Simulation summary

Compound & Space group & System & Functional & Remark & Magnetic moment per atom [μB per atom] & experimental value \\
\hline
Al2LaO6Ti & I-42m & at 1.5 GPa & SCAN & - & 0.10 & - \\
Nb4VN5 & I4/mmm & +3% biaxial strain in the (100) plane & HSE06 & - & 0.20 & - \\
KCoF3 & P4/mmm & at 6 GPa & r2SCAN & - & 0.00 & - \\
Mn2PCl & Cm & +2.4% biaxial strain in the (001) plane & PBE & - & 0.00 & - \\
MnSn2Zr & Pmm2 & magnetic ordering: ferromagnetic & PBEsol & - & 0.70 & - \\
CrF10In2Rb & Pmma & - & r2SCAN & - & 0.00 & - \\
Fe3LaSi2 & P6/mmm & biaxially strained by -2.4% in the (0001) plane & rSCAN & - & 0.00 & - \\
Hg2LuMn & P4/mmm & biaxially strained by +1% in the (100) plane & PBEsol & - & 0.00 & - \\
FeLi2N6Os & R-3 & at 8 GPa & r2SCAN+rVV10 & - & 0.01 & - \\
Cl2F4K2Re & P4/mmm & at 4.5 GPa & PBE & - & 0.30 & - \\
FeNi3 & R-3m & [11-20] axis strained by +2%, remaining dimensions unchanged & PBEsol & - & 1.08 & unstrained FeNi3 (Pm-3m): saturation moment per atom = 1.183 μB (magnetic induction) \\
Cr3Hf2N6Zr & Amm2 & at 8 GPa & WC & - & 0.64 & - \\
HfO8RuTi2 & C2/m & lattice fixed to that of HfZrTi2O8 & WC & - & 0.17 & - \\
Co8Mo3Ti & P-4m2 & - & SCAN & - & 1.04 & - \\
Co3Pd & C2/m & +0.75% biaxial strain in the (001) plane & optB88-vdW & - & 1.34 & - \\
nickel & Fm-3m & - & PBEsol & - & 0.64 & saturation moment per atom = 0.61 μB (fcc, 0 K) \\
C2CoFeLu2 & Pmmm & biaxially strained by +2.4% in the (100) plane & r2SCAN & - & 0.42 & - \\
F6FeLiNi & P321 & - & r2SCAN & - & 0.33 & - \\
NaO4ScV & Pmc2_1 & - & PBE+U & - & 0.14 & - \\
BaCoF4 & Cmc2_1 & - & r2SCAN & - & 0.00 & - \\
B2 CoFe & Pm-3m & -2% biaxial strain in the (001) plane & r2SCAN+rVV10 & - & 2.39 & unstrained CoFe (Pm-3m): saturation moment per atom = 2.42 μB (ordered alloy) \\
Cr3O8Si & Pmmm & - & PBEsol & - & 0.50 & - \\
CaMnPb2 & I4/mmm & - & PBEsol & not the ground state & 0.95 & - \\
NbO4Ru & Cmmm & - & PBEsol & - & 0.00 & - \\